First-principles data

| Formula | Space group | Case | Method | Result | expt. |
|---|---|---|---|---|---|
| Ag2Pd3Zn | P4/mmm | - | PBEsol | lowest optical-branch frequency at the BZ center (negative for an imaginary mode) 79.23 cm-1 | - |
| AgNCO | Cmcm | +1% biaxial strain in the (100) plane | rVV10 | calculated energy band gap 1.83 eV | unstrained AgNCO (Cmcm): optical gap 4.0 eV (optical) |